Computed values

GaAl2BN4 [Pmm2], at 8 GPa by rev-vdW-DF2 -> calculated direct band gap 2.129 eV
cubic barium metatitanate [Pm3̄m], -1.2% biaxial strain in the (111) plane by GW (G0W0@PBEsol) -> calculated direct band gap 3.224 eV; vs experimental value: unstrained BaTiO3 (Pm-3m): band gap = 3.41 eV (thermal gap from high-temperature equilibrium conductivity (above 600 C), conductivity minimum vs PO2)
B₃N₂P [Imm2] by DFT-PBE -> bulk elastic modulus 260 GPa
Ba₄ZrSnO₈ [C2/m] by DFT (LDA) (remark: doubtful) -> m_h* (harmonic average over directions) 1.666 m_0
IrCoNi2Si8 [P4mm] by PET-OMat-S (machine-learned potential) -> modulus of rigidity (Hill average) 45.52 GPa, Young's modulus (Voigt–Reuss–Hill average) 124.3 GPa, elastic modulus C11 219.0 GPa, elastic modulus C12 99.05 GPa, elastic modulus C13 137.3 GPa, elastic modulus C33 206.2 GPa
BaPdS₂ [Imma], on the lattice of PbPdS2 by DFT-r2SCAN -> average nearest-neighbor distance 2.511 Å, average of the 4 shortest interatomic distances from the Ba site 3.021 Å
ZrTiCo2Bi2 [P-4m2] by DFT-PBEsol (remark: doubtful) -> direction-averaged optical dielectric constant 21.36, mean long-wavelength refractive index 4.622
Ge11Si [Cm], +1% biaxial strain in the (010) plane by PET-OMAD-S (machine-learned potential) -> mean atomic volume 22.8 Å3/atom
In₃BN₄ [Cmc2₁] by DFT-PBE -> softest optical mode frequency at q = 0 (negative if unstable) 73.68 cm⁻¹
CsCl-type caesium auride, -2.4% uniaxial strain along [001] by r2SCAN+D3(BJ) -> mean atomic volume 37.2 Å3/atom; vs experimental value: unstrained CsAu (Pm-3m): volume = 38.60 Å³/atom (293 K, diffraction)
KBiTi2O6 [P4/mmm] by DFT-PBEsol -> lattice constant a 3.895 Å, lattice constant c 7.754 Å, crystallographic density D_x 6.208 g cm⁻³, average nearest-neighbor distance 2.091 Å, distance from potassium to the closest atom in its first coordination shell 2.754 Å, largest K–ligand distance in the first coordination shell 2.868 Å; vs experimental value: K0.5Bi0.5TiO3 (alloy, tetragonal, P4mm): density = 5.77 g/cm³ (ceramic, 298 K, X-ray density, powder XRD Rietveld)
Ba₂SrSn₃O₉ [P3̄m1] by DFT-PBE (remark: doubtful) -> m_h* (harmonic average over directions) 0.999 m_0
fcc palladium by DFT-PBEsol -> elastic modulus C44 75.96 GPa; vs experimental value: C44 = 71.73 GPa (fcc, single crystal, 300 K, adiabatic)
Pb₂TiZrO₆ [P4/mmm], at 4.5 GPa by DFT-PBEsol -> calculated bandgap energy 1.60 eV
In2AlP2As [Imm2], -1% uniaxial strain along [010] by DFT-PBEsol -> softest optical mode frequency at q = 0 (negative if unstable) 66.48 cm⁻¹
HfTa₂Nb₂Ge₅ [R3m] by AM05 -> density of states within about 0.2 eV of the Fermi energy 0.499 states/eV per atom
CaBe3O8 [R-3] by HSE06@PBE -> calculated direct band gap 4.669 eV
ScGe₂SbTe₅ [P3m1], at 4 GPa by DFT-HSE06 (remark: doubtful: the step to a band edge, which was taken from another method's bands, may not hold here) -> calculated bandgap energy 0.37 eV
zirconium(IV) telluride [Pa3̄] by PET-MAD-S 1.6 (machine-learned potential) (remark: doubtful: it includes the strain energy of another functional's geometry) -> formation energy per atom -0.80 eV/atom; vs experimental value: ZrTe2 (P-3m1): formation enthalpy = -294.1 kJ/mol (powder, 298.15 K, fluorine combustion calorimetry)
Mo4Ag [Fmmm], +1.5% uniaxial strain along [010] by PET-MAD-S 1.6 (machine-learned potential) -> mean atomic volume 16.2 Å3/atom
TiWO₅ [Amm2], -1.5% biaxial strain in the (100) plane by vdW-DF -> density of states within about 0.2 eV of the Fermi energy 0.091 states/eV per atom
In₄Al₃P₃As₄ [R3m], +1% biaxial strain in the (0001) plane by DFT-PBE (remark: doubtful: the gap is so narrow that the bands may be inverted) -> effective mass of electrons 0.04 m_0
VFeF₆ [P4₂/mcm] by DFT-r2SCAN -> largest on-site spin moment 4.220 μB
SrMn2BiO6 [I4mm], spins ferromagnetic by DFT (LDA) -> formation energy per atom -2.14 eV/atom